Calculated properties

DFT-HSE06 run on Au3AlO4 (Cmmm) finished: computed minimum direct band gap = 1.08 eV
r2SCAN+rVV10 run on LaMg2AsS5 (#2) finished: computed minimum direct band gap = 2.11 eV
DFT-HSE06 run on Cu4I3Br (#8) finished: computed minimum direct band gap = 1.67 eV
DFT-HSE06 run on GaAlAsP (R3m) finished: computed minimum direct band gap = 2.10 eV, computed band gap with SOC = 2.01 eV
DFT-HSE06 run on orthorhombic magnesium silicon nitride (#33) finished: computed minimum direct band gap = 6.00 eV, crystallographic density D_x = 3.16 g cm⁻³, signed distance to the hull of all other phases (positive above) = -215 meV atom⁻¹ [experimental value: density 3140 kg/m³, or 3.14 g/cm³ (ceramic, 300 K); MgSiN2 (Pna21): smallest direct gap 6.35 eV (film, optical transmittance)]
DFT-HSE06 run on LiGaP4O12 (#60) finished: computed minimum direct band gap = 7.46 eV
DFT-r2SCAN run on BaSnSb2S6 (#15) finished: computed minimum direct band gap = 2.33 eV
DFT-HSE06 run on Sr3MgAs6O18I2 (#143) finished: computed minimum direct band gap = 3.73 eV
HSEsol run on barium disulfide (#15) finished: computed minimum direct band gap = 2.67 eV, computed band gap with SOC = 2.62 eV, crystallographic density D_x = 3.91 g cm⁻³, signed distance to the hull of all other phases (positive above) = -13 meV atom⁻¹ [experimental value: density 3.84 g/cm³ (YbS2 type, single crystal, X-ray density, X-ray diffraction); BaS2 (C2/c): optical gap 2.7 eV (give or take 0.1, taken as an indirect gap, at room temperature, from a Tauc plot of transmittance, on a polycrystalline film)]
DFT-HSE06 run on BeCrN2 (#160) finished: computed minimum direct band gap = 1.88 eV
DFT-HSE06 run on zinc-blende GeSi (F-43m) finished: computed minimum direct band gap = 2.62 eV
DFT-HSE06 run on SrZn2O3 (#71) finished: computed minimum direct band gap = 3.63 eV
DFT-HSE06 run on GaGeRuO6 (#102) finished: computed minimum direct band gap = 1.78 eV
r2SCAN+rVV10 run on NbVS3 (#182) finished: computed minimum direct band gap = 0.13 eV
DFT-HSE06 run on calcium metavanadate (#12) finished: computed minimum direct band gap = 4.17 eV
r2SCAN+rVV10 run on LaGeO2(PO4) (P21/c) finished: computed minimum direct band gap = 3.06 eV